Computed values

| Compound | Symmetry | System | Method | Remark | Result | measured |
|---|---|---|---|---|---|---|
| BTe | R-3m | - | r²SCAN+D3(BJ) | - | density 5.562 g/cm³; mean distance to the nearest neighbour 1.988 Å; lattice constant a 3.567 Å; lattice constant c 22.50 Å; mean distance from the Te site to its 3 nearest neighbours 2.300 Å | - |
| InSbF$_6$ | C2/m | under +1.5% shear between [100] and [010] | HSE06+BSE | - | binding energy of the lowest direct exciton 0.955 eV; energy of the lowest bright exciton 3.924 eV; refractive index at 589 nm with excitons 1.839 | - |
| Hf2Zn2Sn | Cmmm | - | DFT-PBEsol | - | volume 18.0 Å³/atom | - |
| FrNa$_2$AsTe$_4$ | I-42m | - | PET-MAD-S 1.6 (machine-learned potential) | - | elastic constant C44 3.07 GPa; Poisson's ratio (Hill average) 0.368; longitudinal speed of sound in a polycrystal 2.321 km/s; transverse speed of sound in a polycrystal 1.062 km/s; elastic Debye temperature 103.5 K | - |
| Mg$_3$BAsO$_3$ | P6$_3$/mmc | - | DFT-r2SCAN | - | mean electron effective mass 0.15 m_e | - |
| ZrNbRuC | P-6m2 | - | PET-MAD-S 1.6 (machine-learned potential) | - | bulk modulus 210 GPa | - |
| Ba$_2$Rh$_2$Si | R-3m | - | DFT-HSE06 | - | volume 30.4 Å³/atom | - |
| Cl6CsIrNaRb | F-43m | - | WC | doubtful: it includes the strain energy of another functional's geometry | energy of mixing from Rb2NaIrCl6 and Cs2NaIrCl6 in the Fm-3m structure 0.521 meV/atom | - |
| YCu2GeAs | I4mm | on the lattice of YRu2GeAs | DFT-PBEsol | without LO-TO splitting | highest zone-center phonon frequency 260 cm-1 | - |
| iron monoaluminide | Imma | +2% isotropic strain within the (001) plane | DFT (LDA) | - | density of states within about 0.2 eV of the Fermi level 0.859 states/eV per atom; mean Fermi velocity 2.815 10⁵ m/s; spin polarisation near the Fermi level -45.31 %; largest spin moment on one atom 1.865 μB | unstrained FeAl (Pm-3m): ordered moment = 0 μB (for Fe) |
| CoInSi | P21/m | +1% biaxial strain in the (010) plane | PET-OMat-S (machine-learned potential) | - | lowest optical phonon at the zone centre (negative if imaginary) 98.73 cm⁻¹ | - |
| MgScZr | P3m1 | - | PET-MAD-S 1.6 (machine-learned potential) | - | bulk modulus 52 GPa | - |
| MgHfRuAu | F-43m | - | rSCAN | - | volume 17.1 Å³/atom | - |
| BaLaSn$_2$O$_6$ | Fm-3m | - | DFT-HSE06 | - | theoretical band gap 0.00 eV | - |
| ZrTiMo | I4mm | - | DFT-PBEsol | - | volume 17.7 Å³/atom | - |
| Mg4SnGeO8 | F-43m | - | DFT-PBEsol | - | transverse speed of sound in a polycrystal 4.142 km/s; elastic Debye temperature 623.7 K | - |
| B2 RhAl | Pm-3m | -2% biaxial strain in the (111) plane | PET-OMat-S (machine-learned potential) | - | volume 13.2 Å³/atom | - |
| Na2Be2AsP | Imma | - | r²SCAN-L | - | hole mass (harmonic mean over directions) 0.370 m_e; energy of mixing from NaBeP and NaBeAs in the P4/nmm structure 1.079 meV/atom | - |
| AgSbSe | Pnma | - | DFT-r2SCAN | - | volume 29.5 Å³/atom | - |
| NaH4WNS4 | I-4 | - | optPBE-vdW | - | formation energy -0.60 eV/atom | - |
| gadolinium orthogallate | R-3c | - | DFT-HSE06 | - | lowest optical phonon at the zone centre (negative if imaginary) -63.45 cm⁻¹ | - |
| WZrGe$_2$ | P-6m2 | - | DFT-r2SCAN | - | formation energy -0.09 eV/atom | - |
| ordered Sn$_{0.25}$Ge$_{0.75}$O$_2$ | Immm | - | DFT-HSE06 | - | energy of mixing from GeO2 and SnO2 in the P42/mnm structure 42.06 meV/atom | - |
| Al5P3As2 | R3m | - | DFT (LDA) | - | volume 20.9 Å³/atom | - |